## Zn2MgCd3O6 in #157, uniaxially strained by +1% along [11-20]
GGA-PBEsol results
energy relative to the unstrained cell: 0.321 meV/atom
uniaxial stress, positive in tension: 0.762 GPa

## Nb2VRh9 in P63/mmc
GGA-PBE results
energy of formation: -0.5 eV/atom

## RuTi2TaSi4 in #47
PET-OMat-S (machine-learned potential) results
volume: 15 Å³/atom

## WMoN2 in Pmm2, -0.75% uniaxial strain along [100]
GGA-PBE results
density of states within about 0.2 eV of the Fermi level: 0.531 states/eV per atom
mean Fermi velocity: 5.365 10⁵ m/s
energy relative to the unstrained cell: 1.015 meV/atom
uniaxial stress, positive in tension: -4.086 GPa

## ZnMgO2 in #31, (001) biaxial strain, ε = +0.8%
rigid-ion Morse (force field) results
energy relative to the unstrained cell: 0.642 meV/atom
mean in-plane stress, positive in tension: 1.047 GPa

## Al2Ni in #139
PET-OMat-S (machine-learned potential) results
volume: 13 Å³/atom

## omeiite (OsAs2) in Pnnm
GGA-PBEsol results
lowest optical phonon at the zone centre (negative if imaginary): 130.1 cm⁻¹

## ZnCdSe2 in #115, +3% (001) biaxial strain, out-of-plane dimension fixed
r²SCAN results
mean distance to the nearest neighbour: 2.567 Å
shortest distance from Zn to its first shell of neighbours: 2.527 Å
longest distance from Zn to its first shell of neighbours: 2.527 Å

## C, sheet
PET-OMat-S (machine-learned potential) results
lowest optical phonon at the zone centre (negative if imaginary): 865.9 cm⁻¹

## Zn3O2S in #44
GGA-PBEsol results
calculated band gap: 0.4 eV

## BiAgRb2Cl6 in #225
LDA (VWN) results
mean electron mass: 0.36 m_e

## Si-II
r²SCAN results
density of states within about 0.2 eV of the Fermi level: 0.334 states/eV per atom
mean Fermi velocity: 13.03 10⁵ m/s
energy relative to the diamond structure: 433.9 meV/atom

## MnCoNi2 in Pmmm, -3% uniaxial strain along [001]
WC results
calculated band gap: 0.0 eV

## Co6YCeB4 in #191
PET-OMat-S (machine-learned potential) results
remark: without LO-TO splitting
top optical phonon: 666 cm-1

## Mn2FeCo in P4mm, +0.75% biaxial strain in the (110) plane
GGA-PBE results
calculated band gap: 0.0 eV

## Nb3CP2 in #164
GGA-PBEsol results
density: 6.875 g/cm³
mean distance to the nearest neighbour: 2.376 Å
lattice constant a: 3.320 Å
lattice constant c: 17.85 Å
mean distance from the P site to its 6 nearest neighbours: 2.533 Å

## hexagonal VSi2
GGA-PBEsol results
density: 4.726 g/cm³
mean distance to the nearest neighbour: 2.479 Å
lattice constant a: 4.535 Å
lattice constant c: 6.339 Å
shortest distance from V to another atom: 2.493 Å
measured: density = 4.7 g/cm³ (hexagonal), a = 4.571, c = 6.372 Å

## ZrSe2 in #225
GFN1-xTB (tight binding) results
volume: 23 Å³/atom

## NbTaNa2O6 in #146
SevenNet-0 (machine-learned potential) results
energy of formation: -2.6 eV/atom

## ReVTe4 in #187, 0.5 GPa
rVV10 results
lattice constant a: 3.671 Å
lattice constant c: 13.54 Å
density: 7.858 g/cm³
mean distance to the nearest neighbour: 2.734 Å
mean distance from the V site to its 6 nearest neighbours: 2.738 Å

## LaBCrO5 in P31
PBE+U results
largest spin moment on one atom: 2.010 μB

## Cd3SO6 in #11
LDA results
calculated smallest direct gap: 0.174 eV

## trigonal NaK3Se2O8
r²SCAN results
volume: 16 Å³/atom
measured: volume = 16.29 Å³/atom (diffraction)

## Na2K3Cl5 in #71
PET-MAD-S 1.6 (machine-learned potential) results
volume: 27 Å³/atom